First-principles data

We ran LDA on RhAgCu$_{2}$ in Pmm2 and found that its average volume per atom is 13.0 Å³ per atom.
Experimentally, KAlO2 (Pbca) has a volume of 14.35 Å³/atom (300 K, diffraction). We ran PET-MAD-S 1.6 (machine-learned potential) on KAlO2 in P-3m1 and found that its average volume per atom is 11.3 Å³ per atom.
When NbRuAs in F-43m is calculated with PET-OMAD-S (machine-learned potential), the average volume per atom is 17.2 Å³ per atom.
When KGaGe in P63/mmc is calculated with r2SCAN+D3(BJ), the average volume per atom is 27.3 Å³ per atom.
We ran MACE-MPA-0+D3(BJ) (machine-learned potential) on Cd$_{3}$ZnO$_{4}$ in P$\bar{4}$3m (+1% equibiaxial strain in (110)) and found that its average volume per atom is 15.5 Å³ per atom.
We ran HSE06 on CdAs2 in I4122 (-1.5% uniaxial strain along [110]) and found that its average volume per atom is 25.2 Å³ per atom.
We ran rev-vdW-DF2 on YNbGa in P4/nmm and found that its average volume per atom is 21.5 Å³ per atom.
When YMnAl$_{2}$ in Cmcm is calculated with PET-OMat-S (machine-learned potential), the average volume per atom is 18.9 Å³ per atom.
We ran HSE06 on NiCu$_{4}$ in I4/m and found that its average volume per atom is 11.6 Å³ per atom.
We ran Stillinger-Weber (force field) on Cd$_{3}$S$_{2}$Se in Pmn2$_{1}$ and found that its average volume per atom is 25.8 Å³ per atom.
Experimentally, AlAg (R-3m) has a volume of 17.18 Å³/atom (diffraction). When AlAg in Pmmn is calculated with EAM (force field) (remark: doubtful: it relaxed to a cell whose proportions differ from the given one's by over 8%), the average volume per atom is 16.7 Å³ per atom.
When Li2PbTe3 in Imm2 is calculated with PBEsol, the average volume per atom is 32.3 Å³ per atom.